Computed values

| Formula | Method | Formation energy [eV/atom] | measured |
|---|---|---|---|
| cubic perovskite NaMgF3 | DFT-PBEsol | -3.22 | NaMgF3 (Pnma): formation enthalpy = -1716 kJ/mol (298 K) |